Computed values

formula  symmetry  case  method  result  experiment
CuSnO₂  P4mm, no. 99  -  rev-vdW-DF2  lattice constant a 3.850 Å; density 5.722 g/cc; mean nearest-neighbour distance 2.031 Å  -
As₂Se₃  C2/m, no. 12  (100) biaxial strain, ε = +1.5%  PBE+D3(BJ)  lattice constant a 13.14 Å; lattice constant b 3.805 Å; c 9.417 Å; density 5.495 g/cc; mean nearest-neighbour distance 2.538 Å; distance from selenium to the closest atom in its first coordination shell 2.460 Å  As2Se3 (C2/m): a = 13.37, b = 3.73, c = 9.31 Å (powder, diffraction, on the paper's own axes); unstrained As2Se3 (amorphous): density 4.61 g/cm³ (298 K)
rutile RuO₂  -  (001) biaxial strain, ε = +1%  PBEsol  lattice constant a 4.511 Å; c 3.071 Å; density 7.073 g/cc; mean nearest-neighbour distance 1.946 Å; distance from ruthenium to the closest atom in its first coordination shell 1.946 Å; longest Ru–neighbour distance in the first coordination sphere 1.976 Å  unstrained RuO2 (C4 (rutile) type, P42/mnm): a = 4.52, c = 3.12 Å; unstrained RuO2 (P42/mnm): density 7.05 g/cm³
Gd₂CoNi₂Si₆  P2/m, no. 10  -  PBE+U  lattice constant a 6.940 Å; lattice constant b 3.717 Å; c 6.945 Å; conventional unit cell angle β 95.90 deg  -
GaBPAs  P3m1, no. 156  (0001) biaxial strain, ε = -2.4%  r²SCAN  lattice constant a 3.497 Å; c 6.118 Å; density 4.779 g/cc; mean nearest-neighbour distance 2.143 Å; distance from phosphorus to the closest atom in its first coordination shell 2.105 Å; longest P–neighbour distance in the first coordination sphere 2.330 Å  -
Bi₂Te₂Se  R-3m, no. 166  (0001) biaxial strain, ε = -3%  PBE+D3(BJ)  lattice constant a 4.169 Å; c 30.74 Å; density 8.097 g/cc; mean nearest-neighbour distance 3.034 Å; distance from tellurium to the closest atom in its first coordination shell 3.027 Å; longest Te–neighbour distance in the first coordination sphere 3.027 Å  unstrained Bi2Te2Se (R-3m): a = 4.28, c = 29.86 Å; unstrained Bi2Te2Se (kawazulite, R-3m): density 8.08 g/cm³ (calculated from X-ray cell)
HfZr₂O₆  C2, no. 5  [100] axis strained uniaxially by -1.2%  PBEsol  lattice constant a 10.54 Å; lattice constant b 6.211 Å; c 6.811 Å; density 3.404 g/cc; mean nearest-neighbour distance 1.944 Å; distance from oxygen to the closest atom in its first coordination shell 1.935 Å  -
In₇AlP₂As₆  Pm, no. 6  under 2 GPa pressure  PBE  lattice constant a 8.494 Å; lattice constant b 4.243 Å; c 11.97 Å; density 5.165 g/cc; mean nearest-neighbour distance 2.558 Å; distance from indium to the closest atom in its first coordination shell 2.547 Å  -
LaLuAl₂O₆  R32, no. 155  (0001) biaxial strain, ε = +3%  PBE  lattice constant a 5.498 Å; c 12.78 Å; density 6.906 g/cc; mean nearest-neighbour distance 2.028 Å; distance from aluminum to the closest atom in its first coordination shell 1.934 Å; longest Al–neighbour distance in the first coordination sphere 1.979 Å  -
Na₂Bi₂S₃Se  Imm2, no. 44  [010] axis strained uniaxially by -1.2%  PBE  lattice constant a 5.736 Å; lattice constant b 5.725 Å; c 11.98 Å; density 5.395 g/cc; mean nearest-neighbour distance 2.838 Å; distance from sodium to the closest atom in its first coordination shell 2.864 Å  -
wurtzite InSb  P63mc  -  PBE  lattice constant a 4.681 Å; c 7.703 Å; density 5.375 g/cc; mean nearest-neighbour distance 2.871 Å; distance from antimony to the closest atom in its first coordination shell 2.871 Å; longest Sb–neighbour distance in the first coordination sphere 2.881 Å  InSb (P63mc): a = 4.571, c = 7.522 Å (nanostructure, X-ray diffraction); InSb (cubic, F-43m): density 5.775 g/cm³ (300 K)
RuMo₂Si₆  P-3m1, no. 164  -  r²SCAN  lattice constant a 3.660 Å; c 11.88 Å; density 5.563 g/cc; mean nearest-neighbour distance 2.458 Å  -